CaFe3O5 (Cmcm): calculated and measured properties

### Volume
| source | value | notes |
|---|---|---|
| expt. | 10.62 Å³/atom | diffraction |
| DFT-r2SCAN | 10.5 Å³/atom | calculated |
| PET-OMat-S (machine-learned potential) | 11.12 Å³/atom | calculated |
| r²SCAN+U | 10.71 Å³/atom | calculated |
| DFT-PBE | 10.71 Å³/atom | calculated |
| r²SCAN+U+rVV10 | 10.62 Å³/atom | calculated |